HSE06@PBE predicts that CsCl-type RbI has a theoretical smallest direct gap of 4.576 eV. As measured, RbI (rocksalt, Fm-3m) has a band gap of 6.1 eV. GW (G0W0 from LDA) predicts that zinc-blende AlP (space group F-43m) (-0.8% biaxial strain in the (110) plane) has a theoretical smallest direct gap of 4.018 eV. In experiments on unstrained AlP (zincblende, F-43m), the smallest direct gap is 3.63 eV (4 K, optical). r2SCAN meta-GGA predicts that α-GeTe (space group R3m) (at 2 GPa) has a theoretical smallest direct gap of 0.618 eV. GW (G0W0 from PBE) predicts that MgGeN2 (space group P3m1, #156) has a theoretical smallest direct gap of 1.287 eV. As measured, MgGeN2 (Pna21) has a band gap of 4.28 eV (film, optical transmittance). HSE06@PBE predicts that K2Te (space group Fm-3m) (at 1.5 GPa) has a theoretical smallest direct gap of 3.279 eV. HSE06@PBE gives half-Heusler LiZnAs (space group F-43m) (at 8 GPa) a theoretical smallest direct gap of 2.174 eV. Experimentally, LiZnAs (F-43m) at ambient pressure has a band gap of 1.51 eV (300 K, optical absorption edge). r2SCAN meta-GGA predicts that NaN3 (space group R-3m, #166) (relaxed from R3m) has a theoretical smallest direct gap of 4.875 eV. r2SCAN meta-GGA predicts that PbAg2S2 (space group P-3m1, #164) has a theoretical smallest direct gap of 0.645 eV. GW (G0W0 from PBE) predicts that CsCl (space group P63/mmc, #194) has a theoretical smallest direct gap of 7.247 eV. Measurements on CsCl (Pm-3m) find a band gap of 8.1 eV. DFT (PBEsol) gives zinc-blende GaAs (sheared by +0.75% between the [110] and [001] axes) a theoretical smallest direct gap of 0.349 eV. When unstrained GaAs (sphalerite, F-43m) is measured, the band gap is 1.43 eV (at Γ). revPBE+D3 gives rutile SnO2 (at 4 GPa) a theoretical smallest direct gap of 0.492 eV. Experiment gives SnO2 (tetragonal, P42/mnm) at ambient pressure a band gap of 3.6 eV. GW (G0W0 from PBE) predicts that MgZn2O3 (space group P3m1) has a theoretical smallest direct gap of 2.646 eV. In experiments on MgZn2O3 (alloy, P63mc), the band gap is 3.99 eV (film, optical transmission). r2SCAN+rVV10 gives ordered In0.5Al0.5P0.5As0.5 (space group P3m1, #156) (under biaxial strain of +1.5% in the (0001) plane) a theoretical smallest direct gap of 1.595 eV. r2SCAN meta-GGA predicts that c-BN (at 8 GPa) has a theoretical smallest direct gap of 9.678 eV. In experiments on BN (hexagonal (layered), P63/mmc), the smallest direct gap is 6.42 eV (film, 300 K, photocurrent excitation spectroscopy). GW (G0W0 from PBEsol) predicts that BAlP2 (space group P-4m2, #115) has a theoretical smallest direct gap of 1.274 eV. PBE+D3(BJ) gives zinc-blende ZnTe (under biaxial strain of +0.8% in the (001) plane) a theoretical smallest direct gap of 1.237 eV. Experimentally, unstrained ZnTe (zincblende, F-43m) has a band gap of 2.28 eV (300 K). GW (G0W0 from LDA) predicts that B3 BeTe (at 6 GPa) has a theoretical smallest direct gap of 4.575 eV. Experimentally, BeTe (F-43m) at ambient pressure has a smallest direct gap of 4.2 eV. HSE06 hybrid DFT gives Al3BN2P2 (space group P-4m2) (+1.6% uniaxial strain along [001]) a theoretical smallest direct gap of 1.158 eV. HSE06@PBE gives KZnAs (space group P-6m2, #187) a theoretical smallest direct gap of 1.215 eV. DFT (PBEsol) gives Ga2BP3 (space group P3m1) a theoretical smallest direct gap of 0.880 eV. HSE03 predicts that rock-salt LiCl (space group Fm-3m, #225) (at 2 GPa) has a theoretical smallest direct gap of 8.014 eV. Measurements on LiCl (NaCl structure, Fm-3m) at ambient pressure find a band gap of 9.4 eV. HSE06@PBE predicts that B3 ZnO (ε_[110] = -2.4%, uniaxial) has a theoretical smallest direct gap of 2.421 eV. Experimentally, unstrained ZnO (zinc blende, F-43m) has a band gap of 3.27 eV. HSE06@PBE predicts that La2O2Te (space group I4/mmm, #139) (under biaxial strain of +3% in the (001) plane) has a theoretical smallest direct gap of 3.296 eV. WC gives Zr2N2S (space group P-3m1) a theoretical smallest direct gap of 1.562 eV.